HSE06 gives the (11$\bar{2}$0) facet of rhombohedral Sc$_4$PtAu$_2$Zn intermetallic (#166) (film 11.7 angstroms in thickness) a calculated E$_g$ of 0.0 eV.
PBEsol predicts that the (110) surface of LaCN2F (P21/m) (9.4 Å film) has a calculated E$_g$ of 2.9 eV.
HSE06 predicts that a (11$\bar{2}$0)-cut slab of magnesium platinum gallium germanide (Mg$_4$Pt$_2$GaGe) (slab thickness of about 11 Å, surface indexed in the ordered cell) has a calculated E$_g$ of 0.0 eV.
PBEsol predicts that the (100) facet of tetragonal nickel zinc germanide (Ni$_4$Zn$_3$Ge) (#139) (film 5.7 angstroms in thickness) has a calculated E$_g$ of 0.0 eV.
r²SCAN predicts that triclinic Ga$_2$ZnSeTe$_3$ (#1) has a calculated E$_g$ of 1.4 eV.
LDA gives the (001) facet of tetragonal PdCu$_2$ intermetallic (#139) (film 17.8 angstroms in thickness) a calculated E$_g$ of 0.0 eV.
LDA gives cubic TiPtCuAl intermetallic (#216) a calculated E$_g$ of 0.0 eV.
HISS gives MgLaRhSi2 (I-4m2) a calculated E$_g$ of 0.0 eV.
vdW-DF2 gives the (001) facet of tetragonal yttrium ruthenium phosphide (YRu$_4$P$_2$) (#136) (film 9.4 angstroms in thickness) a calculated E$_g$ of 0.0 eV.
HSE12 gives a (001)-cut slab of TaNb$_2$ intermetallic (about 10 Å thick, with hafnium in place of the outermost niobium) a calculated E$_g$ of 0.0 eV.
vdW-DF gives rhombohedral thallium indium titanium chloride (Tl$_2$InTiCl$_6$) (#148) a calculated E$_g$ of 0.0 eV.
evGW@r²SCAN gives orthorhombic ordered ZnS$_{0.5}$Se$_{0.5}$ (#31) a calculated E$_g$ of 3.4 eV.
HSE12s predicts that InSiTe3 (P-31m) has a calculated E$_g$ of 1.0 eV.
r²SCAN predicts that the (001) surface of LaPb (I41/amd) (11.0 Å film) has a calculated E$_g$ of 0.0 eV.
HSE06 predicts that orthorhombic tantalum vanadium nitride (Ta$_5$VN$_{10}$) (#38) has a calculated E$_g$ of 1.3 eV.
rev-vdW-DF2 gives the (11$\bar{2}$0) facet of hexagonal BaAuSn intermetallic (#194) (film 4.7 angstroms in thickness) a calculated E$_g$ of 0.0 eV.
PBEsol predicts that the (001) facet of monoclinic SZO (SrZrO$_3$) (#15) (film 11.1 angstroms in thickness) has a calculated E$_g$ of 3.4 eV.
LDA predicts that tetragonal TiIr$_8$ intermetallic (#139) has a calculated E$_g$ of 0.0 eV.
HSE06 predicts that the (10$\bar{1}$0) facet of hexagonal Hf$_3$Co$_2$Zn$_3$ intermetallic (#189) (film 17.4 angstroms in thickness) has a calculated E$_g$ of 0.0 eV.
HSEsol gives the (001) surface of InAlSe2 (C2/c) (17.2 Å film) a calculated E$_g$ of 1.3 eV.
Experimentally, HfTiO4 (orthorhombic, Pbcn) has an optical gap of 3.42 eV (film, annealed, indirect allowed transition, XPS Hf:Ti 0.38:0.62, optical absorption). HSEsol predicts that HfTiO4 (I41md) has a calculated E$_g$ of 3.9 eV.
HSE06 gives tetragonal erbium titanium germanide (ErTiGe) (#129) a calculated E$_g$ of 0.0 eV.
r²SCAN gives the (101) facet of tetragonal CaSc$_4$Zn$_5$ intermetallic (#123) (film 13.2 angstroms in thickness) a calculated E$_g$ of 0.0 eV.
As measured, Sc2ZnSe4 (Fd-3m) has a band gap of 1.35 eV (powder, diffuse reflectance). PBEsol gives spinel Sc$_2$ZnSe$_4$ a calculated E$_g$ of 0.0 eV.